{"formula": "MnCo7", "sg": "P4/mmm", "case": "+3% biaxial strain in the (001) plane", "xc": "DFT (LDA)", "net moment [μB/atom]": 1.76}
{"formula": "ordered Al0.5Ga1.5O3", "sg": "R3, no. 146", "xc": "PW91", "calculated smallest direct gap [eV]": 3.180, "measured": "Al0.5Ga1.5O3 (alloy, monoclinic beta, C2/m): band gap = 5.15 eV (film, XPS energy loss onset)"}
{"formula": "Ta2W2CN", "sg": "P2/m", "case": "+1.5% uniaxial strain along [100], other dimensions held", "xc": "DFT-r2SCAN", "mean distance to the nearest neighbour [Å]": 2.144, "shortest distance from Ta to its first shell of neighbours [Å]": 2.154, "longest distance from Ta to its first shell of neighbours [Å]": 2.173}
{"formula": "RbAu3S2", "sg": "C2/m, no. 12", "xc": "DFT-r2SCAN", "remark": "doubtful", "hole mass (harmonic mean over directions) [m_e]": 1.483}
{"formula": "ordered Sn0.25Si0.75C", "sg": "P3m1, no. 156", "case": "under biaxial strain of -3% in the (0001) plane", "xc": "DFT-PBEsol", "strain normal to the (0001) plane [%]": 0.808}
{"formula": "CoI2", "sg": "P-3m1", "case": "at 2 GPa", "xc": "rev-vdW-DF2", "change in volume [%]": -6.108}
{"formula": "SnSi11", "sg": "P-4m2, no. 115", "xc": "DFT-HSE06", "calculated smallest direct gap [eV]": 0.890}
{"formula": "TaW3", "sg": "Ama2, no. 40", "case": "uniaxial strain ∥ [001]: +2.25%", "xc": "PET-OMat-S (machine-learned potential)", "volume [Å³/atom]": 17.1}
{"formula": "InN", "case": "under biaxial strain of -0.8% in the (0001) plane", "xc": "GFN1-xTB (tight binding)", "volume [Å³/atom]": 17.2, "measured": "unstrained InN (P63mc): volume = 15.39 Å³/atom (diffraction)"}
{"formula": "Al3P2As", "sg": "Imm2, no. 44", "xc": "DFT (LDA)", "bulk modulus [GPa]": 84}
{"formula": "La5In3", "sg": "P63/mcm", "xc": "DFT-r2SCAN", "volume [Å³/atom]": 34.9}
{"formula": "Ca7La", "sg": "P-6m2, no. 187", "case": "under biaxial strain of -1% in the (0001) plane", "xc": "DFT-r2SCAN", "lattice constant a [Å]": 7.764, "lattice constant c [Å]": 6.418, "density [g/cm³]": 2.079, "mean distance to the nearest neighbour [Å]": 3.858, "shortest distance from La to its first shell of neighbours [Å]": 3.882, "longest distance from La to its first shell of neighbours [Å]": 3.894}
{"formula": "GeSe2", "sg": "P-3m1", "xc": "r2SCAN+rVV10", "volume [Å³/atom]": 23.1}
{"formula": "Ru5Pt", "sg": "Pmmn, no. 59", "case": "under biaxial strain of +0.75% in the (001) plane", "xc": "SCAN", "density of states within about 0.4 eV of the Fermi level [states/eV per atom]": 0.911}
{"formula": "NbP", "sg": "I41md", "xc": "DFT-PBE", "elastic constant C44 [GPa]": 105.7, "Poisson's ratio (Hill average)": 0.257, "longitudinal speed of sound in a polycrystal [km/s]": 7.204, "transverse speed of sound in a polycrystal [km/s]": 4.118, "elastic Debye temperature [K]": 540.8, "measured": "C44 = 109 GPa (tetragonal non-centrosymmetric, single crystal, 77 K, ultrasound pulse-echo)"}
{"formula": "AuAg3", "sg": "R-3m, no. 166", "xc": "DFT-r2SCAN", "remark": "doubtful: it includes the strain energy of another functional's geometry", "energy of formation [eV/atom]": -0.02}
{"formula": "Na2SnTeO6", "sg": "R-3, no. 148", "xc": "DFT-r2SCAN", "calculated smallest direct gap [eV]": 1.772}
{"formula": "β-NaS", "case": "at 4 GPa", "xc": "DFT-PBE", "static permittivity": 6.9}
{"formula": "fluorite-type CoSi2", "sg": "Fm-3m", "case": "-2% biaxial strain in the (001) plane", "xc": "DFT-PBEsol", "density of states within about 0.2 eV of the Fermi level [states/eV per atom]": 0.342, "mean Fermi velocity [10⁵ m/s]": 7.413, "energy relative to the unstrained cell [meV/atom]": 7.284, "mean in-plane stress, positive in tension [GPa]": -4.629}
{"formula": "La16Fe4Al9", "sg": "Amm2, no. 38", "xc": "DFT-PBE", "lattice constant a [Å]": 10.87, "lattice constant b [Å]": 15.66, "lattice constant c [Å]": 9.048}
{"formula": "Au3Cu3Sn2", "sg": "Amm2, no. 38", "case": "uniaxial strain ∥ [100]: +1.5%", "xc": "DFT-PBEsol", "longest distance from Sn to its first shell of neighbours [Å]": 3.109, "mean transverse strain [%]": -0.748}
{"formula": "Sb2Te3", "sg": "R-3m, no. 166", "case": "under biaxial strain of +2% in the (0001) plane", "xc": "SevenNet-0+D3(BJ) (machine-learned potential)", "lowest optical phonon at the zone centre (negative if imaginary) [cm⁻¹]": 44.96}
{"formula": "MnTe", "sg": "P6_3/mmc, no. 194", "xc": "DFT-r2SCAN", "volume [Å³/atom]": 24.5, "measured": "MnTe (Fm-3m): volume = 26.73 Å³/atom (diffraction)"}
{"formula": "ordered Cd0.5Zn0.5O", "sg": "P-4m2, no. 115", "case": "under biaxial strain of -2.4% in the (001) plane", "xc": "DFT-PBEsol", "calculated band gap [eV]": 0.00}
{"formula": "RhNiAl2", "sg": "P4/mmm, no. 123", "case": "at 6 GPa", "xc": "DFT-PBE", "remark": "without LO-TO splitting", "top optical phonon [cm-1]": 406}
{"formula": "BaSrMn2O6", "sg": "P-6m2, no. 187", "case": "FM ordering", "xc": "DFT-PBE", "volume [Å³/atom]": 13.5}
{"formula": "ordered Hf0.25Zr0.75", "sg": "P6_3/mmc, no. 194", "case": "under biaxial strain of -0.8% in the (0001) plane", "xc": "DFT-PBEsol", "volume [Å³/atom]": 22.0}
{"formula": "NbMoPt2", "sg": "Pm, no. 6", "case": "under biaxial strain of -2% in the (001) plane", "xc": "MACE-MPA-0 (machine-learned potential)", "energy relative to the unstrained cell [meV/atom]": 13.83, "mean in-plane stress, positive in tension [GPa]": -6.912}
{"formula": "Au3Cu4", "sg": "Imm2, no. 44", "xc": "DFT-PBEsol", "energy of formation [eV/atom]": -0.02}
{"formula": "Ag2CO3", "sg": "C2/m, no. 12", "case": "at the lattice parameters of Na2CO3", "xc": "DFT-PBEsol", "remark": "without LO-TO splitting", "top optical phonon [cm-1]": 1398}
{"formula": "Mg4MnNi", "sg": "P6_222, no. 180", "xc": "DFT-PBE", "net moment [μB/atom]": 0.62}
{"formula": "TiTaN2", "sg": "P3m1", "xc": "DFT-r2SCAN", "lattice constant a [Å]": 3.184, "lattice constant c [Å]": 5.722, "density [g/cm³]": 8.489, "mean distance to the nearest neighbour [Å]": 1.973, "shortest distance from Ta to its first shell of neighbours [Å]": 2.017, "longest distance from Ta to its first shell of neighbours [Å]": 2.112}